Q: What does PET-OMat-S (machine-learned potential) give for zinc-blende MgSe?
A: The incompressibility is 45 GPa.
Measurements on MgSe (Fm-3m) find a bulk modulus of 62.8 GPa (powder, energy-dispersive X-ray diffraction under pressure).